anti-ThCr2Si2-type Er2BiO2 (I4/mmm): theory against experiment

Lattice constant a. Calculations give 3.784 Å with PBEsol. Experiment gives 3.845 Å (powder).

Lattice constant c. Calculations give 13.89 Å with PBEsol. In the lab it is 13.15 Å (powder) and 13.159 Å (295 K, powder X-ray diffraction).